DFT results

Task: estimate the DD-RSH-CAM result for WMoSe<sub>4</sub> (space group R3m) (lattice fixed to that of WMoS<sub>4</sub>).
Answer: calculated band gap 1.07 eV
As measured, Mo0.5W0.5Se2 (monolayer, P63/mmc) has an optical gap of 1.65 eV (monolayer, 12 K, photoluminescence).

Task: estimate the DFT (PBEsol) result for LaNiB<sub>2</sub> (space group Amm2).
Answer: V/N 15.0 A^3/atom